BaSi7P10 (P1, #1), vacancy on the phosphorus sublattice, site 1a at 0.54 0.17 0.91, in the growth that favours it most by r²SCAN with HSE06 band edges => formation energy with Fermi level at valence band top (charge +1) 0.51 eV, formation energy with Fermi level at valence band top (charge 0) 1.25 eV, formation energy with Fermi level at valence band top (charge -1) 2.39 eV
infinite-layer SrCuO2 (P4/mmm), (001) surface, ending in half a plane of Sr over CuO2 by DFT-r2SCAN => work function 1.1 eV
Dy2OS2 (P21/c), Cl on S's site, site 4e at 0.18 0.63 0.58, in the growth that favours it most by r²SCAN with HSE06 band edges => formation energy with Fermi level at valence band top (charge +1) -2.14 eV, formation energy with Fermi level at valence band top (charge 0) 1.31 eV
Mn3Ag0.25Cu0.75N (Pm-3m, #221), random solid solution by DFT-r2SCAN => formation energy -0.3 eV/atom
Sr2Ti2Sb2OF2 (I4/mmm, #139) by DFT-r2SCAN => computed band gap with spin-orbit coupling 0.00 eV
Ni2TaAl(100) surface (Fm-3m, #225), 2 Ni termination above TaAl by DFT-r2SCAN => work function 4.7 eV
clinopyroxene CaZnGe2O6 (C2/c, #15) by DFT-r2SCAN => volume 12 Å³/atom; vs observed: volume = 12.01 Å³/atom (298 K, diffraction)
C26H20N4O18Tb2(1-10) surface (P-1, #2), H (out of C2H2O) termination above H, O (out of CO), H (out of CH), H (out of HO), O (out of HO), C (out of CH), C (out of CO), O, C2HO (out of C2H2O) and C, from the bulk band edges by DFT-HSE06 (remark: 4f levels left out) => electron affinity 3.0 eV
Ag0.5Cu0.5AlO2 (R-3m), random alloy by DFT-HSE06 => computed band gap 3.0 eV
monoclinic ZrO2, pair made of a nitrogen atom occupying an oxygen lattice site and a niobium atom occupying a zirconium lattice site by PBE0 (remark: N_O–Nb_Zr(+5) may not be converged) => transition level above valence band (+5/+3) 1.73 eV
orthorhombic Ag3Sn(001) surface, 2 Ag termination above AgSn by DFT-r2SCAN => outer atoms move out from slab middle (Ag) -0.26 Å
Sc0.75Gd1.25O3 (Ia-3), random alloy by DFT-r2SCAN => mean sizes of spin moments in atomic spheres (Gd) 6.83 μB
Ca3InP3 (Pnma, #62), native phosphorus interstitial by r²SCAN with HSE06 band edges (remark: further charges may be stable) => unpaired electrons (charge +3) 0.00, unpaired electrons (charge +2) 1, unpaired electrons (charge +1) 0.00, unpaired electrons (charge 0) 1, unpaired electrons (charge -1) 0.00
CsPO2F2 (Pnma, #62), neutral vacancy on the oxygen sublattice, O-rich by DFT-r2SCAN => formation energy 4.0 eV
Nb2Ru3Ge2(10-11) surface (R3m, #160), half a layer of Ge termination above Nb, from the bulk band edges by DFT-r2SCAN => ionization energy 3.9 eV
Ba4Si3Br2(100) surface (P21/c, #14), Br termination above Br and Ba, from the bulk band edges by DFT-HSE06 => electron affinity 3.3 eV